Simulation summary

cubic potassium antimonide [Fm-3m, #225], at 3 GPa | DFT (PBE) (remark: without LO-TO splitting) | ω$_{max}$(Γ): 136 cm-1
B32 LiIn | DFT (PBEsol) (remark: without LO-TO splitting) | ω$_{max}$(Γ): 285 cm-1
InS (indium monosulfide) [R3m, #160] | r²SCAN+rVV10 (remark: without LO-TO splitting) | ω$_{max}$(Γ): 296 cm-1; vs measured: InS (Pnnm): highest zone-centre phonon 317.6 cm⁻¹ (single crystal, 300 K, Raman scattering)
K2NiF4-type strontium orthotitanate, -1.5% biaxial strain in the (100) plane | DFT (PBEsol) (remark: without LO-TO splitting) | ω$_{max}$(Γ): 588 cm-1; vs measured: unstrained Sr2TiO4 (I4/mmm): highest zone-centre phonon 578 cm⁻¹ (powder, Raman)
rock-salt scandium nitride [Fm-3m, #225], +1.5% biaxial strain in the (001) plane | DFT (PBE) (remark: without LO-TO splitting) | ω$_{max}$(Γ): 313 cm-1; vs measured: ScN (Fm-3m): highest zone-centre phonon 340.7 cm⁻¹ (film, spectroscopic ellipsometry)
NaC8 [Fddd] | PET-OMAD-S (machine-learned potential) (remark: without LO-TO splitting) | ω$_{max}$(Γ): 1400 cm-1
ZrSiS (zirconium silicon sulfide) [P4/nmm, #129], +1.6% uniaxial strain along [100] | r2SCAN meta-GGA (remark: doubtful: differences from other cells or methods may come from unequal k-meshes, smearings or other settings; without LO-TO splitting) | ω$_{max}$(Γ): 341 cm-1; vs measured: unstrained ZrSiS (tetragonal PbFCl-type, P4/nmm): highest zone-centre phonon 347 cm⁻¹ (single crystal, 300 K, Raman spectroscopy)
InBP$_{2}$ [P3m1, #156] | PET-OMAD-S (machine-learned potential) (remark: without LO-TO splitting) | ω$_{max}$(Γ): 692 cm-1
Ti$_{2}$CoCu [Pm, #6] | PET-OMat-S (machine-learned potential) (remark: without LO-TO splitting) | ω$_{max}$(Γ): 291 cm-1
Al$_{8}$C$_{3}$Ge$_{3}$ [C2/m, #12] | SevenNet-0 (machine-learned potential) (remark: doubtful: it relaxed to a cell whose proportions differ from the given one's by over 8%; without LO-TO splitting) | ω$_{max}$(Γ): 665 cm-1
β-quartz germanium dioxide | DFT (PBEsol) (remark: without LO-TO splitting) | ω$_{max}$(Γ): 1005 cm-1; vs measured: GeO2 (rutile-type, P42/mnm): highest zone-centre phonon 873 cm⁻¹ (300 K, micro-Raman spectroscopy)
cubic CsO$_{4}$Cl [F-43m, #216], +1.2% biaxial strain in the (111) plane | revPBE (remark: without LO-TO splitting) | ω$_{max}$(Γ): 999 cm-1
CsCl-type ruthenium aluminide, +1.6% uniaxial strain along [001] | PET-MAD-S 1.6 (machine-learned potential) (remark: without LO-TO splitting) | ω$_{max}$(Γ): 318 cm-1
Al2BN3, sheet, -1% biaxial strain in its plane | PET-MAD-S 1.6 (machine-learned potential) (remark: without LO-TO splitting) | ω$_{max}$(Γ): 1223 cm-1
Rb$_{3}$NbSe$_{4}$ [I-42m, #121] | PET-OMat-S (machine-learned potential) (remark: without LO-TO splitting) | ω$_{max}$(Γ): 304 cm-1
Ca2FeNiO6 [P4/mmm] | PET-OMat-S (machine-learned potential) (remark: without LO-TO splitting) | ω$_{max}$(Γ): 614 cm-1
ZrTe2 [P-3m1], +1% biaxial strain in the (0001) plane | PBE+D3(BJ) (remark: without LO-TO splitting) | ω$_{max}$(Γ): 223 cm-1
Ni$_{3}$Si (trinickel silicide) [Pm-3m, #221] | MACE-MPA-0 (machine-learned potential) (remark: without LO-TO splitting) | ω$_{max}$(Γ): 300 cm-1
chalcopyrite beryllium silicon nitride, +0.8% uniaxial strain along [001] | DFT (PBEsol) (remark: without LO-TO splitting) | ω$_{max}$(Γ): 881 cm-1
NiCd$_{4}$ [I4/mmm, #139] | DFT (PBEsol) (remark: without LO-TO splitting) | ω$_{max}$(Γ): 201 cm-1
TiSnSe$_{4}$, two-dimensional crystal | DFT (PBEsol) (remark: without LO-TO splitting) | ω$_{max}$(Γ): 270 cm-1
CsCl-type LaAg [Pm-3m] | optB88-vdW (remark: without LO-TO splitting) | ω$_{max}$(Γ): 98 cm-1
CrFeCo3Cu3 [P-4m2] | MACE-MPA-0 (machine-learned potential) (remark: without LO-TO splitting) | ω$_{max}$(Γ): 240 cm-1
Pb$_{2}$CdCl$_{6}$ [I4/mmm, #139] | PET-OMAD-S (machine-learned potential) (remark: without LO-TO splitting) | ω$_{max}$(Γ): 263 cm-1
MgCuO2 [R-3m] | MACE-MPA-0 (machine-learned potential) (remark: without LO-TO splitting) | ω$_{max}$(Γ): 482 cm-1
CuPt-ordered GaAlAs2 [R3m], -3% uniaxial strain along [0001] | DFT (PBE) (remark: without LO-TO splitting) | ω$_{max}$(Γ): 364 cm-1
Hf6MoGa2 [P-62m] | PET-OMat-S (machine-learned potential) (remark: without LO-TO splitting) | ω$_{max}$(Γ): 196 cm-1
ordered Cd$_{0.5}$Zn$_{0.5}$Te [P3m1, #156] | bond-order (force field) (remark: without LO-TO splitting) | ω$_{max}$(Γ): 225 cm-1
α-magnesium chloride [R-3m, #166] | PBE+D3(BJ) (remark: without LO-TO splitting) | ω$_{max}$(Γ): 348 cm-1
LaYAl2O6 [I-42m] | SevenNet-0 (machine-learned potential) (remark: without LO-TO splitting) | ω$_{max}$(Γ): 736 cm-1
LaTaO4 [P-4m2], on the lattice of YTaO4 | SevenNet-0 (machine-learned potential) (remark: doubtful; without LO-TO splitting) | ω$_{max}$(Γ): 706 cm-1; vs measured: unstrained LaTaO4 (P21/c): highest zone-centre phonon 832 cm⁻¹ (polycrystal, 97.5% dense, infrared reflectivity fit)
Hf3Ti3PtAl2 [Amm2] | MACE-MPA-0 (machine-learned potential) (remark: without LO-TO splitting) | ω$_{max}$(Γ): 281 cm-1